DFT results

ScInO₃ (#161)
functional: r2SCAN
cell parameter a: 5.412 Å
c lattice constant: 14.46 Å
crystallographic density Dx: 5.643 g/cm³
average nearest-neighbor distance: 2.077 Å
average distance d_avg from In to the 6 nearest atoms: 2.197 Å

MgSiO3 (C2/m), (001) surface, 5.5 Å film
functional: PBEsol
surface energy: 1.31 J m⁻²

PtNiAl₂ (#139), Au on the Pt site (Au(Pt)), 1 of 8 replaced
functional: PBEsol
mean density of states in a window of roughly ±0.4 eV centred on EF: 0.392 states/eV per atom

PtIr(11-20) surface (#166), d_slab = 9.6 Å
functional: PBE
mean density of states in a window of roughly ±0.2 eV centred on EF: 1.548 states/eV per atom

Au2PTe3I2 (Pm), under -1% of biaxial strain in the (001) plane (on the ordered crystal's own axes)
functional: PBE
cell parameter a: 4.537 Å
unit-cell edge length b: 4.027 Å
c lattice constant: 13.31 Å

BiSbSe₃(100) surface (#62), d_slab = 11.6 Å
functional: MACE-MPA-0 (machine-learned potential)
surface energy: 0.05 J m⁻²

PdF2-type MgF₂(001) surface, d_slab = 4.9 Å
functional: PBEsol
calculated energy gap: 5.82 eV
observed: bulk MgF2 (P42/mnm): band gap 12.4 eV (reflectance)

MgCdSTe (R3m)
functional: HSE06
calculated energy gap: 1.58 eV

Hf₃Zr₄Sn (#25), neutral Hf on the Zr site (Hf(Zr)) (next to 5 Hf, 1 Sn and 6 Zr), 32-atom host supercell, chemical potentials taken from the elemental phases
functional: PET-MAD-S 1.6 (machine-learned potential)
energy of formation: -0.02 eV

Ga₃P₂As(010) surface (#8), d_slab = 17.5 Å
functional: PBE0@PBE
ionisation energy: 5.87 eV

CdZn₂O₃ (#36)
functional: PBE
crystallographic density Dx: 5.877 g/cm³
average nearest-neighbor distance: 2.030 Å
cell parameter a: 3.373 Å
unit-cell edge length b: 17.80 Å
c lattice constant: 5.483 Å
average distance d_avg from Cd to the 4 nearest atoms: 2.221 Å

GeSi3O8 (Immm), Fe substituting for Si (site 1 of 2), 1 in 9
functional: r2SCAN
cell parameter a: 5.488 Å
unit-cell edge length b: 5.993 Å
c lattice constant: 6.030 Å
doped-site bond distance d_avg, averaged over the 6 nearest neighbours: 1.857 Å
relative change in volume per atom: 1.081 %

Li8BC7 (Fmm2), close pair
functional: PBE
calculated energy gap between occupied and unoccupied states: 0.740 eV

6R-PbI₂, nanosheet, 1-layer-thick film
functional: revPBE+D3(BJ)
cleavage energy Ecl: 0.28 J m⁻²

NbMo₅(010) surface (#65), d_slab = 6.7 Å
functional: LDA
surface energy: 3.36 J m⁻²

paraelectric SbSI, Se on the I site (Se(I)), 1 of 8 replaced
functional: r²SCAN+D3(BJ)
substitution energy E_sub: 1.64 eV